Calculated properties

Within DFT (PBEsol), diantimony tetroxide (Pna2_1, orthorhombic) is found to have a ΔH_f of -1.41 eV per atom. When it is measured, the formation enthalpy is -214 kcal/mol for Sb2O4, or -1.55 eV/atom (orthorhombic, 298 K).
gadolinium arsenide (Fm-3m, cubic) was studied in HSE06 hybrid DFT, where its ΔH_f equals -1.70 eV per atom. Experimentally, GdAs (Fm-3m) has a formation enthalpy of -74.4 kcal/mol (NaCl structure).
Tb3Fe5O12 (Ia-3d) was studied in revPBE, where its ΔH_f equals -2.04 eV per atom.
pyrite-type silicon diarsenide was studied in optB88-vdW, where its ΔH_f equals 0.08 eV per atom. Experimentally, SiAs2 (Pbam) has a formation enthalpy of -11.1 kJ/mol (298 K, direct synthesis drop calorimetry).
K3NaSn3Se8 (P4/nbm) was studied in vdW-DF2, where its ΔH_f equals -0.81 eV per atom.
Within optB88-vdW, praseodymium scandate (Pnma, orthorhombic) is found to have a ΔH_f of -3.78 eV per atom.
scheelite yttrium lithium fluoride was studied in r²SCAN+rVV10, where its ΔH_f equals -4.09 eV per atom.
Within AM05, CeRhIn5 (P4/mmm) is found to have a ΔH_f of -0.45 eV per atom.
Within r²SCAN+rVV10, Aurivillius-phase strontium bismuth niobate (Cmc2_1, orthorhombic) is found to have a ΔH_f of -2.55 eV per atom.
Within DFT (PBEsol), InBr (Cmcm) is found to have a ΔH_f of -0.62 eV per atom. As measured, InBr (Cmcm) has a formation enthalpy of -175 kJ/mol, or -0.907 eV/atom (TlI type).
rhombohedral bismuth(III) selenide (R-3m, rhombohedral) was studied in PET-MAD (a learned potential that was trained on r²SCAN), at its own relaxed structure and not DFT's, where its ΔH_f equals -0.44 eV per atom. When it is measured, the formation enthalpy is -140.2 kJ/mol.
Within DFT (PBEsol), beta-iron disilicide is found to have a ΔH_f of -0.55 eV per atom. In experiments on it, the formation enthalpy is -18.6 kcal/mol (298 K).
Within RPA, CrB-type scandium monosilicide (structure relaxed at the r²SCAN level) is found to have a ΔH_f of -0.79 eV per atom.
BaGa2Si2O8 (C2/c, monoclinic) was studied in B3LYP, where its ΔH_f equals -2.79 eV per atom.
Within BEEF-vdW, 2H-molybdenum diselenide (P6_3/mmc, hexagonal) is found to have a ΔH_f of -0.63 eV per atom. Experimentally, it has a formation enthalpy of -234.4 kJ/mol (298 K, fluorine combustion calorimetry).
Within HSE06 hybrid DFT, monoclinic strontium aluminate is found to have a ΔH_f of -3.17 eV per atom. In experiments on it, the formation enthalpy is -554.98 kcal/mol (298 K).
LaIr3 (R-3m, rhombohedral) was studied in r²SCAN+rVV10, corrected for spin-orbit coupling, where its ΔH_f equals -0.56 eV per atom.
kyawthuite (bismuth antimonate) was studied in vdW-DF-cx, where its ΔH_f equals -1.45 eV per atom.
Within SCAN, rhombohedral tetracesium lead hexabromide is found to have a ΔH_f of -1.77 eV per atom.
CrB-type ZrPt was studied in OFR2, where its ΔH_f equals -1.19 eV per atom. Measurements on it find a formation enthalpy of -190 kJ/mol.
rock-salt manganese(II) oxide was studied in rev-vdW-DF2, where its ΔH_f equals -1.39 eV per atom. As measured, it has a formation enthalpy of -385 kJ/mol (cubic, 298 K).
Within BLYP, pyrophanite (manganese titanate) is found to have a ΔH_f of -2.54 eV per atom. Measurements on MnTiO3 (R-3) find a formation enthalpy of -1355.6 kJ/mol (298 K).
Within BEEF-vdW, with its ensemble's spread, orthorhombic germanium monosulfide (Pnma, orthorhombic) is found to have a ΔH_f of -0.30 eV per atom. Measurements on it find a formation enthalpy of -69 kJ/mol (orthorhombic).
orthoferrite SmFeO3 was studied in PBE+D3, where its ΔH_f equals -2.44 eV per atom. Experimentally, it has a formation enthalpy of -1355 kJ/mol, or -2.809 eV/atom (298.15 K, solid-state electrochemical cells and DSC).
Within DFT (PBE), rock-salt hafnium carbide is found to have a ΔH_f of -0.92 eV per atom. In experiments on it, the formation enthalpy is -54.2 kcal/mol, or -1.18 eV/atom (298 K).
filled skutterudite CeRu4P12 was studied in BEEF-vdW, where its ΔH_f equals -0.65 eV per atom.
ytterbium hexaboride (Pm-3m, cubic) was studied in LAK, where its ΔH_f equals -0.46 eV per atom.
InSb2S4Cl (C2/m, monoclinic) was studied in r2SCAN meta-GGA, where its ΔH_f equals -0.59 eV per atom.
ZrAu2 (I4/mmm, tetragonal) was studied in r²SCAN+D3, where its ΔH_f equals -0.64 eV per atom.
Within revPBE, Ba3ZnSb2O9 (P63/mmc) is found to have a ΔH_f of -1.89 eV per atom.
Tl4Ta2S11 (P-1, triclinic) was studied in r2SCAN meta-GGA, where its ΔH_f equals -0.68 eV per atom.
Within r²SCAN+D3, CeRh3 (Pm-3m, cubic) is found to have a ΔH_f of -0.65 eV per atom.